When K3InBr4 in I4/mmm (+1.2% biaxial strain in the (001) plane) is calculated with r2SCAN, the lattice strain perpendicular to the (001) planes is -0.334 %. When Al$_2$GaZr in P4/mmm, tetragonal is calculated with PBEsol, the electronic density of states near the Fermi level (within about 0.2 eV) is 0.449 states/eV per atom, the avg. Fermi velocity v$_F$ is 7.241 10⁵ m/s, the polycrystalline shear modulus in the Voigt-Reuss-Hill approximation is 57.99 GPa, the Young's modulus (Voigt–Reuss–Hill average) is 147.2 GPa, the c$_{11}$ is 177.6 GPa and the c$_{12}$ is 83.45 GPa. We ran SevenNet-0 (machine-learned potential) on Rb2CsNbSe4 in I-42m (remark: doubtful: it relaxed to a cell whose proportions differ from the given one's by over 8%; without LO-TO splitting) and found that its highest phonon wavenumber at q = 0 (without LO–TO splitting) is 309 cm^-1. When cadmium orthosilicate in I$\bar{4}$2m, tetragonal is calculated with DD-r2SCANH, the calculated band-gap energy is 5.05 eV. When sulfuric acid in C2/c, monoclinic is calculated with rVV10, the V/N is 10.8 A^3/atom. When it is measured, the volume is 11.15 Å³/atom (diffraction). We ran PBEsol on KSSeY in R3m, rhombohedral (remark: without LO-TO splitting) and found that its highest phonon wavenumber at q = 0 (without LO–TO splitting) is 255 cm^-1. When Hg$_3$SeTe$_4$Zn$_2$ in R3m, rhombohedral is calculated with r2SCAN, the lattice parameter along the a axis is 4.453 angstrom, the length of lattice vector c is 54.93 angstrom, the mass per unit volume is 6.981 g/cm3 and the mean distance to the closest neighbouring atom is 2.697 angstrom. When CsNaS in P$\bar{6}$m2, hexagonal is calculated with HSE06, the lattice parameter along the a axis is 4.702 angstrom, the length of lattice vector c is 5.109 angstrom, the mass per unit volume is 3.191 g/cm3 and the mean distance to the closest neighbouring atom is 3.052 angstrom.